Ba2SbSiAs [P21/m]
functional: DFT (r2SCAN)
avg. NN distance at the Si site (3 neighbors): 2.606 Å

Hf2Pt2Co2ZnGa [P-4m2], at 6 GPa
functional: PBEsol+DMFT
largest screened d-shell local moment in the paramagnetic phase: 0.613 Bohr magnetons
largest unscreened (instantaneous) d-shell local moment: 1.482 Bohr magnetons
ratio of the quasiparticle effective mass to the band mass: 1.897

cubic Fe3O4
functional: DFT (r2SCAN)
electronic DOS in a window of about ±0.4 eV centered on the Fermi energy: 0.522 states/eV per atom
spin polarisation near the Fermi level: -66.04 %
largest local spin magnetic moment μ_spin: 3.822 Bohr magnetons
expt.: ordered moment 4 μB (powder, for Fe, 298 K, A (tetrahedral) site, room temperature uncertain)

Hg4Zn3Te7 [R3m], R3m order with 43% unlike pairs
functional: DFT (r2SCAN)
energy difference ΔE with respect to the R3m arrangement having 29% dissimilar-atom pairs: -0.226 meV atom⁻¹

CdZn4SeTe4 [Imm2]
functional: SG4
remark: doubtful
static ε_r: 11.4

InGa2Al2P5 [I-4m2]
functional: DFT-PBEsol
E_form: -0.42 eV/atom

TiNb4 [I4/m], on the lattice of TiMo4
functional: hybrid DFT (HSE06)
calculated bandgap: 0.00 eV

NpGa3 [P4/mmm], +0.75% uniaxial strain along [110]
functional: DFT (r2SCAN)
remark: not the ground state
electronic DOS in a window of about ±0.4 eV centered on the Fermi energy: 0.596 states/eV per atom
largest local spin magnetic moment μ_spin: 3.594 Bohr magnetons
expt.: unstrained NpGa3 (Pm-3m): ordered moment 1.5 μB (for Np, Mössbauer spectroscopy)